Computed values

Hf2Au3Cu, (110)-oriented slab, thickness ~7 Å, Hg replacing the outermost Au atoms by DFT (PBEsol) -> workfunction 4.4 eV
Hf3SnS8 (space group P2/m), Hf-site La (La_Hf) (site 1 of 2), site fraction 1/6 by DFT (PBEsol) (remark: doubtful: it includes the strain energy of another functional's geometry) -> substitutional energy 1.1 eV
Pt3B2 (space group R-3c), B-site C (C_B), site fraction 1/16 by r²SCAN+rVV10+SOC -> D(E) averaged from about 0.4 eV below to about 0.4 eV above EF 0.164 states/eV per atom
TaNi (space group P4/nmm), (0 0 1) facet, 17.3 Å thick film by EAM (force field) -> surface energy 3.0 J m⁻²
Na2PdSe2 (space group Cmc21), (1 0 0) facet, 7.4 Å thick film by r2SCAN meta-GGA -> ionisation energy 4.0 eV
Ca2IrRhGe4 (space group Amm2), Bi substituting for Ge (next to 1 Ge, 2 Ir and 1 Rh), 1 in 16 by DFT (PBEsol) -> D(E) averaged from about 0.4 eV below to about 0.4 eV above EF 0.423 states/eV per atom
ZrSnS3Se (space group C2/m), Sn-site Pb (Pb_Sn) (next to 4 S and 2 Se), site fraction 1/4 by HSE06 hybrid DFT -> calculated E_LUMO − E_HOMO 0.000 eV
NaBaNb2O6 (space group P4/mmm) by MACE-MPA-0 (machine-learned potential) -> heat of formation -2.7 eV per atom
TeO3 (tellurium trioxide) (space group R-3c) by r2SCAN meta-GGA -> calculated largest eigenvalue gap in the neighborhood of the Fermi level 1.960 eV, calculated E_LUMO − E_HOMO 1.960 eV [lab value: band gap = 3.25 eV (VF3-type rhombohedral (phase I, beta-TeO3), powder)]
HfCoAs (space group Pnma), neutral Co vacancy (V_Co), supercell of 24 atoms by HSE06 hybrid DFT -> D(E) averaged from about 0.4 eV below to about 0.4 eV above EF 0.284 states/eV per atom
YGa2AlN4 (space group Pmm2), neutral Ga vacancy (V_Ga), 32-site supercell, all Δμ = 0 relative to the elemental phases by DFT-LDA (remark: doubtful: it includes the strain energy of another functional's geometry) -> formation energy 7.2 eV
Sc3Ru2Ir, (10-10)-oriented slab, ≈8-Å-thick layer, film plane {211} in the underlying cubic frame by DFT-LDA -> workfunction 3.5 eV
MgBeSe2 (space group P3m1), (11-20) facet, 5.8 Å thick film by r2SCAN meta-GGA -> ionisation energy 6.1 eV
HfCo6Si6 (space group P6/mmm), (10-11) facet, 7.3 Å thick film by DFT (PBEsol) -> workfunction 5.1 eV
FeRh2Al3 (space group P4/mmm) by HISS -> D(E) averaged from about 0.2 eV below to about 0.2 eV above EF 0.162 states/eV per atom
ordered In0.2Al0.8Sb (space group I-4m2), (1 0 0) facet, 4.4 Å thick film by HISS+SOC -> EA 3.6 eV
Sc2Se3 (scandium(III) selenide) (space group Fddd), Se-site Te (Te_Se) (site 1 of 2), site fraction 1/24 by HSE06 hybrid DFT -> calculated largest eigenvalue gap in the neighborhood of the Fermi level 1.365 eV, calculated E_LUMO − E_HOMO 1.365 eV [lab value: undoped Sc2Se3 (Fddd): band gap = 2.13 eV]
HfZr3Bi4 (space group Pmmn), neutral Zr-on-Hf antisite, 32-atom cell by r2SCAN meta-GGA -> average outward displacement of the defect's nearest neighbors 0.007 Å, largest host-atom relaxation distance 0.021 Å
Pb4SnSSe4 (space group I4/m), (1 0 0) facet, 4.8 Å thick film by N12-SX -> ionisation energy 4.5 eV
cubic titanium trialuminide by HSE06 hybrid DFT -> D(E) averaged from about 0.4 eV below to about 0.4 eV above EF 0.441 states/eV per atom
La4NiPt5Mn2Si8 (space group Fmm2) by SevenNet-l3i5 (machine-learned potential) -> heat of formation -1.0 eV per atom
Ta5WMo6 (space group Immm), neutral Ta vacancy (V_Ta) (site 1 of 3), supercell of 24 atoms by HSE06 hybrid DFT -> D(E) averaged from about 0.4 eV below to about 0.4 eV above EF 0.582 states/eV per atom
CrZn3Ir5 (space group Imm2) by r2SCAN meta-GGA -> crystallographic density Dx 16.08 g/cm^3, avg. NN distance rNN 2.633 Å, lattice parameter a 3.787 Å, b-axis length 8.283 Å, lattice parameter c 7.963 Å, mean Ir–neighbor distance (12 nearest neighbors) 2.700 Å
Ag2HgGeS2Se2 (space group C2), Hg-site Ga (Ga_Hg), site fraction 1/4 by HISS (remark: doubtful) -> net μ_spin per cell 0.500 μB, largest local magnetic moment (spin contribution) 0.062 μB
GdLa2O3 (space group P-3m1), (10-10) facet, 9.2 Å thick film by HSE06 hybrid DFT (remark: doubtful: it includes the strain energy of another functional's geometry) -> surface energy 1.0 J m⁻²
NbRh2Zn (space group I4/mmm), neutral Rh on the Nb site (Rh_Nb), 32-site supercell, all Δμ = 0 relative to the elemental phases by DFT (PBEsol) -> formation energy 1.4 eV
ordered Ta0.5Nb0.5Ru2Rh (space group Pmm2) by HSE06 hybrid DFT -> D(E) averaged from about 0.4 eV below to about 0.4 eV above EF 0.720 states/eV per atom
L12 TiPt3 (space group Pm-3m), Al substituting for Pt, 1 in 24 by r2SCAN meta-GGA -> lattice parameter a 3.920 Å, average of the 12 shortest interatomic distances from the doping site 2.762 Å, relative change in volume per atom -0.080 %
wolframite-type scandium niobate (space group P2/c), Nb-site Re (Re_Nb), 25% Re substitution by DFT-LDA -> net μ_spin per cell 2.002 μB, largest local magnetic moment (spin contribution) 1.393 μB
Rb2ZnPo2 (space group Ibam), Zn-site Ga (Ga_Zn), site fraction 1/6 by r2SCAN meta-GGA -> calculated largest eigenvalue gap in the neighborhood of the Fermi level 1.078 eV, calculated E_LUMO − E_HOMO 0.266 eV
BaAl2O4 (barium aluminate) (space group Ama2) by r2SCAN meta-GGA -> heat of formation -3.4 eV per atom [lab value: BaAl2O4 (hexagonal, P63): formation enthalpy = -2324.2 kJ/mol, or -3.4412 eV/atom (298 K)]
Ta3Mo2 (space group I4/mmm) by DFT (PBEsol) -> volume per atom 17 A^3/atom